First-principles data

crystal, symmetry, case, method, result, experiment
Ni3B2, Immm, -2% uniaxial strain along [001], r²SCAN, lattice constant a 3.101 Å; lattice constant b 4.389 Å; lattice constant c 6.124 Å; density 7.877 g/cm³; mean distance to the nearest neighbour 1.977 Å; shortest distance from Ni to its first shell of neighbours 2.029 Å, unstrained Ni3B2 (phase not stated): density 7.5 g/cm³ (pycnometric)
Ga4AlInN6, #65, -, HSE06, lattice constant a 4.294 Å; lattice constant b 12.72 Å; lattice constant c 4.285 Å; density 7.160 g/cm³; mean distance to the nearest neighbour 2.072 Å; shortest distance from Ga to its first shell of neighbours 1.998 Å, -
Sr7In3O2, #65, under uniaxial strain of -2% in the [100] direction, r²SCAN, lattice constant a 5.027 Å; lattice constant b 25.60 Å; lattice constant c 5.298 Å; density 4.820 g/cm³; mean distance to the nearest neighbour 2.769 Å; shortest distance from In to its first shell of neighbours 3.285 Å, -
Ca2IrGaO6, #12, -, r²SCAN, lattice constant a 9.395 Å; lattice constant b 5.422 Å; lattice constant c 5.485 Å; density 6.402 g/cm³; mean distance to the nearest neighbour 2.036 Å; β of the conventional cell 125.6 °, -
Na2GeMoN4, I-4, -, HSE06, lattice constant a 5.228 Å; lattice constant c 8.284 Å; density 3.969 g/cm³; mean distance to the nearest neighbour 1.999 Å, -
Sc6TeSe, #38, (001) in-plane biaxial strain of +3%, r²SCAN, lattice constant a 9.014 Å; lattice constant b 3.795 Å; lattice constant c 10.95 Å; density 4.221 g/cm³; mean distance to the nearest neighbour 2.888 Å; shortest distance from Sc to its first shell of neighbours 2.817 Å, -
Ga2B5N6P, R3m, +1% biaxial strain in the (0001) plane, r²SCAN, lattice constant a 2.879 Å; lattice constant c 49.21 Å; density 4.349 g/cm³; mean distance to the nearest neighbour 1.639 Å; shortest distance from B to its first shell of neighbours 1.505 Å; longest distance from B to its first shell of neighbours 1.743 Å, -
EuFCl, #129, under uniaxial strain of +1% in the [001] direction, PBEsol, lattice constant a 3.996 Å; lattice constant c 6.973 Å; density 6.158 g/cm³; mean distance to the nearest neighbour 2.651 Å; shortest distance from Cl to its first shell of neighbours 3.008 Å; longest distance from Cl to its first shell of neighbours 3.459 Å, "unstrained EuFCl (P4/nmm): a = 4.118, c = 6.972 Å"
TaNb2Mo3, #123, -, r²SCAN, lattice constant a 3.219 Å; lattice constant c 9.641 Å; density 10.88 g/cm³; mean distance to the nearest neighbour 2.785 Å, -
Ba2TiNbO6, P4/mmm, -, r²SCAN, lattice constant a 4.054 Å; lattice constant c 8.097 Å; density 6.382 g/cm³; mean distance to the nearest neighbour 2.182 Å; shortest distance from O to its first shell of neighbours 2.023 Å; longest distance from O to its first shell of neighbours 2.027 Å, -
AgAuCl4, #12, under uniaxial strain of +1.5% in the [001] direction, HSE06+D3, lattice constant a 7.486 Å; lattice constant b 6.838 Å; lattice constant c 7.634 Å; density 4.410 g/cm³; mean distance to the nearest neighbour 2.342 Å; shortest distance from Ag to its first shell of neighbours 2.626 Å, -
C12H14Cl4N4O2Pt, #2, -, r2SCAN+D3(BJ), lattice constant a 6.780 Å; lattice constant b 7.473 Å; lattice constant c 8.307 Å; density 2.400 g/cm³; mean distance to the nearest neighbour 1.264 Å; shortest distance from N to its first shell of neighbours 1.010 Å, "a = 6.889, b = 7.707, c = 8.203 Å (single crystal, 173 K, single-crystal X-ray diffraction, on the paper's own axes)"